Simulation summary

Task: estimate the hybrid DFT (HSE06) result for InGa₂AlSb₄ [Pmm2, orthorhombic] (-2.4% biaxial strain in the (001) plane).
Answer: calculated E_gap 0.83 eV

Q: What does DFT (PBEsol) give for HfZr₂VN₄ [C2/m, monoclinic]?
A: The net magnetization is 0.12 μ_B/atom.

Task: estimate the rVV10 result for SnPt2ReS8 [Cm].
Answer: crystal density 6.371 g/cm3, average nearest-neighbour interatomic distance 2.441 angstrom, a-axis lattice constant 22.74 angstrom, cell length b 3.596 angstrom, c 6.308 angstrom and cell angle beta (conventional cell) 106.0 °

Q: What does DFT (PBE) give for α-quartz SiO2 [P3121] (-2% biaxial strain in the (0001) plane)?
A: The calculated minimum direct band gap is 6.130 eV.
Experiment gives unstrained SiO2 (P42/mnm) an optical gap of 8.75 eV (single crystal, 290 K, optical absorption threshold).

Task: estimate the HSE06@PBE result for Sr₂HfPbO₆ [P4/mmm, tetragonal].
Answer: calculated minimum direct band gap 2.488 eV

Task: estimate the DFT-LDA result for YAlAs₂ [P4/mmm, tetragonal] (on the lattice of ScAlAs2).
Answer: C33 270.1 GPa, C44 18.09 GPa and νH 0.323

Q: What does r2SCANh give for rutile GeO2 [P42/mnm] (at 10 GPa)?
A: The calculated E_gap is 3.83 eV.
In experiments on GeO2 (rutile, P42/mnm) at ambient pressure, the band gap is 4.68 eV (10 K, optical absorption).

Q: What does PW91 give for HgZn₂Sn₃P₆ [P4̄m2, tetragonal] (+1% biaxial strain in the (110) plane)?
A: The calculated E_gap is 0.00 eV.